Calculated properties

Crystal  Symmetry  Case  Theory  Remark  Result  measured
Co-Al compound CoAl2  P-3m1  Zn replacing Co, with 12.5% zinc  GGA-PBE  -  cell parameter a 2.758 Å; lattice parameter c 13.07 Å; ⟨d⟩ from the doped site to its 12 NNs 2.675 Å; change in cell volume per atom 1.490 %  -
ordered AlP0.5As0.5  P3m1  -  GGA-PBEsol  -  cell parameter a 3.937 Å; lattice parameter c 6.468 Å; volumetric mass density 3.058 g/cm^3; mean distance to the closest neighbouring atom 2.397 Å; minimum interatomic distance 2.380 Å  -
W  Im-3m  -  r2SCAN meta-GGA  -  cell parameter a 3.173 Å; mean distance to the closest neighbouring atom 2.748 Å; W–neighbour distance averaged over the 8 closest atoms 2.748 Å  a = 3.16 Å (powder, Debye-Scherrer X-ray diffraction)
HgZn4S3Se2  Cm  -  GGA-PBEsol  -  cell parameter a 6.771 Å; lattice constant b 3.909 Å; lattice parameter c 16.41 Å  -
Ba2Sn  Pnma  -  GGA-PBE  -  cell parameter a 8.839 Å; lattice constant b 5.687 Å; lattice parameter c 10.70 Å; volumetric mass density 4.856 g/cm^3; mean distance to the closest neighbouring atom 3.543 Å; minimum interatomic distance 3.503 Å  -
HfZrS4  P21/m  In substituting for Zr, 1 in 4  GGA-PBEsol  -  cell parameter a 6.548 Å; lattice constant b 3.756 Å; lattice parameter c 10.06 Å; ⟨d⟩ from the doped site to its 7 NNs 2.662 Å; change in cell volume per atom 1.138 %  -
Ba3SrH6N2Se12  P-6  -  r2SCAN meta-GGA  -  cell parameter a 8.554 Å; lattice parameter c 9.091 Å  -
Ti-Re-Fe-Co compound TiReFeCo  P4mm  -  DFT-LDA  -  cell parameter a 2.944 Å; lattice parameter c 5.651 Å  -
L12 LaTl3  Pm-3m  Hg substituting for Tl, 1 in 24  r2SCAN meta-GGA  -  cell parameter a 4.859 Å; ⟨d⟩ from the doped site to its 12 NNs 3.416 Å; change in cell volume per atom -0.298 %  -
SnSiTe  P4/nmm  -  rVV10  -  cell parameter a 3.802 Å; lattice parameter c 11.05 Å; volumetric mass density 5.708 g/cm^3; mean distance to the closest neighbouring atom 2.962 Å; average layer spacing d_avg 11.05 Å  -
LiH2N  Fddd  Si replacing N, with 12.5% silicon  GGA-PBE  -  cell parameter a 7.141 Å; lattice constant b 7.750 Å; lattice parameter c 10.62 Å; ⟨d⟩ from the doped site to its 2 NNs 1.526 Å; change in cell volume per atom 11.52 %  -
gallium sulfide GaS  -  isolated sheet  GGA-PBEsol  -  cell parameter a 3.594 Å; thickness d from the bottommost to the topmost atom 4.641 Å  -
Ti-Ta-Al compound TiTaAl4  Amm2  -  DFT-LDA  -  cell parameter a 3.932 Å; lattice constant b 3.866 Å; lattice parameter c 12.06 Å; volumetric mass density 6.100 g/cm^3; mean distance to the closest neighbouring atom 2.684 Å; minimum interatomic distance 2.672 Å  -
ordered CdSe0.2Te0.8  Cm  -  GGA-PBE  -  cell parameter a 8.002 Å; lattice constant b 4.629 Å; lattice parameter c 19.03 Å; volumetric mass density 5.478 g/cm^3; mean distance to the closest neighbouring atom 2.808 Å; Se–neighbour distance averaged over the 4 closest atoms 2.750 Å  -
Sn2PtS4Se2  P3m1  Te replacing Se (next to 3 Pt), 1 of 8 replaced  PBE+D3(BJ)  -  cell parameter a 3.712 Å; lattice parameter c 16.54 Å; ⟨d⟩ from the doped site to its 3 NNs 2.625 Å; change in cell volume per atom 0.876 %  -
GaBAs2  R3m  -  GGA-PBE  -  cell parameter a 3.736 Å; lattice parameter c 18.66 Å  -
molybdenum arsenide Mo5As4  I4/m  -  GGA-PBEsol  -  cell parameter a 9.572 Å; lattice parameter c 3.246 Å; volumetric mass density 8.704 g/cm^3; mean distance to the closest neighbouring atom 2.512 Å; minimum interatomic distance 2.479 Å  a = 9.601, c = 3.278 Å (Ti5Te4 type)
Re3Co  -  (10-10) film, about 9 Å thick  DFT-LDA  -  cell parameter a 4.278 Å; lattice constant b 5.328 Å; mean distance to the closest neighbouring atom 2.572 Å; thickness d from the bottommost to the topmost atom 7.440 Å  -
Ge2Sn3SiN8  Pm  C replacing N (site 3 of 8), with 12.5% carbon  r2SCAN meta-GGA  -  cell parameter a 8.489 Å; lattice constant b 3.250 Å; lattice parameter c 8.466 Å; ⟨d⟩ from the doped site to its 3 NNs 1.930 Å; change in cell volume per atom 1.810 %  -
Ir-Co-Ni compound IrCo2Ni  P3m1  Li replacing Ni, with 11.1% lithium  GGA-PBE  -  cell parameter a 2.615 Å; lattice parameter c 8.197 Å; ⟨d⟩ from the doped site to its 12 NNs 2.605 Å; change in cell volume per atom 0.046 %  -
TaS2  -  sheet  r2SCAN meta-GGA  -  cell parameter a 3.337 Å; mean distance to the closest neighbouring atom 2.473 Å; thickness d from the bottommost to the topmost atom 3.099 Å; Ta–neighbour distance averaged over the 6 closest atoms 2.473 Å  -
t-Te  -  -  GGA-PBE  doubtful  cell parameter a 4.478 Å; mean distance to the closest neighbouring atom 2.914 Å; minimum interatomic distance 2.914 Å  a = 4.457, c = 5.929 Å (selenium type, hexagonal)
Mo-Al compound MoAl5  P6322  -  r2SCAN meta-GGA  -  cell parameter a 4.871 Å; lattice parameter c 8.820 Å  a = 4.912, c = 8.86 Å (diffraction)
titanium aluminum oxide TiAlO3  R3c  -  DFT-LDA  -  cell parameter a 4.913 Å; lattice parameter c 13.20 Å; volumetric mass density 4.436 g/cm^3; mean distance to the closest neighbouring atom 1.880 Å; minimum interatomic distance 1.854 Å  -